| Crystal | Symmetry | System | Functional | Mean atomic volume [Å³/atom] | expt. |
|---|---|---|---|---|---|
| titanium indium nitride Ti2In2N | #166 | - | r2SCAN | 16.3 | - |
| As2TeSe2 | P21/m | - | optB86b-vdW | 25.0 | - |
| terbium selenide Tb5Se4 | #166 | - | r2SCAN | 25.5 | - |
| rubidium platinum germanide Rb2Pt2Ge | #66 | spin-restricted | optB86b-vdW | 25.5 | - |
| strontium gold oxide SrAu2O4 | #88 | - | r²SCAN+rVV10 | 13.8 | volume = 13.88 Å³/atom (diffraction) |
| iron aluminum silicide Fe5AlSi4 | #123 | - | r2SCAN | 10.4 | - |
| cubic yttria | #206 | spin-restricted | r²SCAN+rVV10 | 14.8 | Y2O3 (Ia-3): volume = 14.87 Å³/atom (diffraction) |
| perovskite KTO | - | spin-restricted | r²SCAN+rVV10 | 12.6 | KTaO3 (Pm-3m): volume = 12.69 Å³/atom (298 K, diffraction) |
| barium copper scandium sulfide BaCuScS3 | #63 | - | r²SCAN+rVV10 | 21.1 | - |
| potassium dysprosium zinc selenide KDyZnSe3 | #63 | - | r²SCAN+rVV10 | 26.7 | - |
| CrB-type LaGa | #63 | - | r²SCAN+rVV10 | 27.6 | - |
| Ti3CN2 | #164 | - | r2SCAN | 9.7 | - |
| Y-Ga-Sn compound Y2GaSn | #11 | - | r²SCAN+rVV10 | 25.4 | - |
| Mn-Co compound MnCo5 | #189 | - | r2SCAN | 11.2 | - |
| B2 ScAl | #221 | - | r2SCAN | 19.1 | - |
| Co-Zr-Sn compound Co2ZrSn | #123 | - | r2SCAN | 16.1 | Co2ZrSn (Fm-3m): volume = 15.13 Å³/atom (diffraction) |
| thallium lanthanum telluride TlLaTe4 | #125 | - | r2SCAN | 35.9 | - |
| ordered Cd0.2Zn0.8O | #9 | - | r2SCAN | 12.6 | - |
| Pt11SiS24 | #148 | - | rev-vdW-DF2 | 18.5 | - |
| PbSc16Ge15O56 | #166 | - | r2SCAN | 10.2 | - |
| Mn-Pd compound Mn3Pd7 | #12 | - | revTPSS | 14.4 | - |
| Dy3HfN4 | Cmmm | - | r2SCAN | 13.6 | - |
| barium magnesium oxide BaMg2O3 | #36 | - | HSE06 | 15.1 | - |
| copper iodide CuI3 | #2 | - | r²SCAN+rVV10 | 33.8 | - |